SCAN gives monoclinic Hf2O9Pb3Sn (space group #8) (remark: doubtful) a directionally averaged hole effective mass (harmonic mean) of 0.909 m_0.
GFN1-xTB (tight binding) gives monoclinic ordered Si0.5Ge0.5 (space group #9) an average volume per atom of 23.1 Å^3/atom.
MACE-MPA-0 (machine-learned potential) gives rhombohedral Ag7NaO4 (space group #166) an E_form of -0.33 eV/atom.
PBE+U predicts that tetragonal F10Fe3Rb (space group #121) has an E_form of -2.54 eV/atom.
DFT (PBE) gives tetragonal AsSiTa (space group #129) (under biaxial strain of +1% in the (001) plane) a near-Fermi-level density of states (DOS, window half-width ≈ 0.2 eV) of 0.272 states/eV per atom.
MACE-MPA-0 (machine-learned potential) gives ZrTaNb2N4 (space group R-3m) a compression modulus of 316 GPa.
r2SCAN meta-GGA gives tetragonal ordered Cs0.5Li0.5AuCl3 (space group #119) (external pressure of 4.5 GPa) (remark: doubtful) an average nearest-neighbor distance ⟨dNN⟩ of 2.594 Å.
Experiment gives unstrained BaO3Ti (P4mm) a highest zone-centre phonon of 515 cm⁻¹ (single crystal, Raman). DFT (PBE) predicts that tetragonal perovskite BaO3Ti (under biaxial strain of -1% in the (001) plane) (remark: without LO-TO splitting) has a highest-frequency Γ mode without LO–TO splitting of 600 cm^-1.
MACE-MPA-0 (machine-learned potential) predicts that monoclinic CoGe2Pd5Si (space group #6) has an E_form of -0.45 eV/atom.
DFT (PBE) gives tetragonal ordered KBr0.5I0.5 (space group #123) (strained +2.25% in shear between [100] and [001]) an εs of 12.3.
In the lab, unstrained Cd0.5Zn0.5Se (alloy, F-43m) shows a band gap of 2.1 eV (experimental value quoted from Adachi's 2009 compilation). WC gives trigonal ordered Cd0.5Zn0.5Se (space group #156) (under biaxial strain of +0.5% in the (0001) plane) a calculated band gap of 0.78 eV.
DFT (PBEsol) predicts that trigonal CN4Nb4W (space group #156) has an E_form of -0.99 eV/atom.